## Ta2NbC3 (space group Immm, no. 71)
PBE results
atomic volume: 11.2 Å^3/atom

## Co3NiAg4Cu8 (space group P3m1)
PBEsol results
atomic volume: 12.6 Å^3/atom

## Be3Y2As4 (space group P-6m2, no. 187)
WC results
atomic volume: 21.2 Å^3/atom

## CsCl-type TlI (space group Pm-3m, no. 221)
r2SCAN results
atomic volume: 38.3 Å^3/atom
expt.: volume = 36.99 Å³/atom (diffraction)